Calculations on an isolated sheet of SiAs2 with LDA yield a calculated largest energy gap near the Fermi level of 1.445 eV and a calculated highest occupied to lowest unoccupied eigenvalue gap of 1.445 eV.

Calculations on Li_W in WO3 in No. 129 (with 12.5% lithium) with r2SCAN (remark: doubtful: a missing or small moment may come from starting with too little spin, or none) yield a calculated largest energy gap near the Fermi level of 1.798 eV and a calculated highest occupied to lowest unoccupied eigenvalue gap of 0.000 eV. In experiments on WO3 (P21/c), the band gap is 2.7 eV (n-type).

Calculations on Se_B in w-BN in No. 186 (1 of 24 replaced) with HSE06 yield a calculated largest energy gap near the Fermi level of 1.816 eV, a calculated highest occupied to lowest unoccupied eigenvalue gap of 0.000 eV, a net spin magnetic moment per cell of 1 μB and a largest local magnetic moment (spin contribution) of 0.355 μB. In experiments on undoped BN (hexagonal, P63/mmc), the band gap is 5.9 eV (direct).

With DD-PBE0, we obtain for Ga substituting for Mg in MgO2 in Pa-3 (1 in 16) a calculated largest energy gap near the Fermi level of 5.266 eV, a calculated highest occupied to lowest unoccupied eigenvalue gap of 1.450 eV, a net spin magnetic moment per cell of 1 μB and a largest local magnetic moment (spin contribution) of 0.065 μB. Experiment gives MgO2 (Pa-3) an optical gap of 4.41 eV (nanostructure, UV-Vis absorption).

Calculations on Zn_Al in AgAlO2 in No. 33 (1 of 8 replaced) with HSE06 yield a calculated largest energy gap near the Fermi level of 1.356 eV, a calculated highest occupied to lowest unoccupied eigenvalue gap of 0.607 eV, a net spin magnetic moment per cell of 1 μB and a largest local magnetic moment (spin contribution) of 0.412 μB. Experiment gives undoped AgAlO2 (Pna21) a band gap of 2.95 eV (powder).

With HSE06, we obtain for Ge_P (next to 1 Ga and 3 In) in In4GaP2As3 in No. 1 (1 of 6 replaced) a calculated largest energy gap near the Fermi level of 0.559 eV and a calculated highest occupied to lowest unoccupied eigenvalue gap of 0.000 eV.

With PBEsol, we obtain for As substituting for Te (site 2 of 4) in HgZn5Te6 in R3 (1 in 12) a calculated largest energy gap near the Fermi level of 0.809 eV and a calculated highest occupied to lowest unoccupied eigenvalue gap of 0.000 eV.

Calculations on K2PdS2 in No. 71 with DD-RSH-CAM yield a calculated largest energy gap near the Fermi level of 2.971 eV and a calculated highest occupied to lowest unoccupied eigenvalue gap of 2.971 eV.

With HSE06, we obtain for Te_S (site 4 of 4) in W2SnS4Se2 in No. 1 (1 of 16 replaced) a calculated largest energy gap near the Fermi level of 0.769 eV and a calculated highest occupied to lowest unoccupied eigenvalue gap of 0.769 eV.

Calculations on Cu2HgI4 in No. 111 with r2SCAN+D3(BJ)-ATM yield a calculated largest energy gap near the Fermi level of 0.930 eV and a calculated highest occupied to lowest unoccupied eigenvalue gap of 0.590 eV. Experimentally, Cu2HgI4 (I-42m) has a band gap of 1.96 eV (film, optical measurement).

With HSE06+D3(BJ), we obtain for Ca2PbI6 in No. 162 a calculated largest energy gap near the Fermi level of 4.048 eV and a calculated highest occupied to lowest unoccupied eigenvalue gap of 4.048 eV.

With HSE06, we obtain for Hf substituting for Bi in Na2InBiI6 in R3 (1 in 4) a calculated largest energy gap near the Fermi level of 1.720 eV, a net spin magnetic moment per cell of 1 μB and a largest local magnetic moment (spin contribution) of 0.687 μB.

With r2SCAN+D3(BJ)-ATM, we obtain for Se_Br in NbOCl2Br in No. 5 (1 of 6 replaced) a calculated largest energy gap near the Fermi level of 0.864 eV and a calculated highest occupied to lowest unoccupied eigenvalue gap of 0.836 eV.

Calculations on HgZn3Se3Te in P3m1 with HISS yield a calculated largest energy gap near the Fermi level of 0.516 eV and a calculated highest occupied to lowest unoccupied eigenvalue gap of 0.516 eV.

Calculations on Na_Hf in HfSiO4 in No. 141 (with 25% sodium) with HSE06 yield a calculated largest energy gap near the Fermi level of 4.358 eV, a calculated highest occupied to lowest unoccupied eigenvalue gap of 0.646 eV, a net spin magnetic moment per cell of 3 μB and a largest local magnetic moment (spin contribution) of 0.438 μB. In the lab, undoped HfSiO4 (amorphous) shows a band gap of 6.0 eV.

Calculations on neutral V_In (site 1 of 2) in InAl2AsSb2 in No. 1 (24-atom supercell) with HSE06 yield a calculated largest energy gap near the Fermi level of 0.401 eV and a calculated highest occupied to lowest unoccupied eigenvalue gap of 0.000 eV.

With HSE06, we obtain for As_Si in orthorhombic antiperovskite Sr3SiO (1 of 8 replaced) a calculated largest energy gap near the Fermi level of 0.546 eV and a largest local magnetic moment (spin contribution) of 0.021 μB. As measured, Sr3SiO (Pnma) has an optical gap of 0.84 eV (from a Tauc plot for a direct gap, at room temperature, by diffuse reflectance, on a pressed powder).

With DD-r2SCANH, we obtain for Si2Te2I in No. 2 a calculated largest energy gap near the Fermi level of 2.296 eV and a calculated highest occupied to lowest unoccupied eigenvalue gap of 2.296 eV.

Calculations on K_Ca in CaSnO3 in No. 148 (1 of 6 replaced) with HSE06 yield a calculated largest energy gap near the Fermi level of 3.693 eV, a calculated highest occupied to lowest unoccupied eigenvalue gap of 0.298 eV, a net spin magnetic moment per cell of 1 μB and a largest local magnetic moment (spin contribution) of 0.320 μB. As measured, undoped CaSnO3 (R-3) has a band gap of 4.4 eV (powder, optical absorption).

Calculations on neutral V_Hg in Cd2HgZnSe4 in No. 38 (32-atom supercell) with HISS (remark: doubtful: the cells may be in different spin or electronic states, so their differences needn't come from the stated change) yield a calculated largest energy gap near the Fermi level of 1.162 eV.

Calculations on Cu_Cd in wurtz-stannite Ag2CdSiS4 (1 of 4 replaced) with DSH yield a calculated largest energy gap near the Fermi level of 2.386 eV and a calculated highest occupied to lowest unoccupied eigenvalue gap of 0.000 eV. Experimentally, undoped Ag2CdSiS4 (Pmn21) has a band gap of 2.56 eV (powder, diffuse reflectance).

Calculations on neutral Te_Hg in CsRbHgTe in No. 216 (32-atom supercell) with HSE06 yield a calculated largest energy gap near the Fermi level of 1.738 eV, a net spin magnetic moment per cell of 2 μB and a largest local magnetic moment (spin contribution) of 0.907 μB.

Calculations on TlCdCrCl6 in P312 with PBE0-1/3 yield a calculated largest energy gap near the Fermi level of 4.747 eV, a calculated highest occupied to lowest unoccupied eigenvalue gap of 4.747 eV and a largest local magnetic moment (spin contribution) of 2.909 μB.

Calculations on Hf substituting for Fe in FeGa3 in P42/mnm (1 in 8) with r2SCAN yield a calculated largest energy gap near the Fermi level of 0.245 eV and a calculated highest occupied to lowest unoccupied eigenvalue gap of 0.245 eV.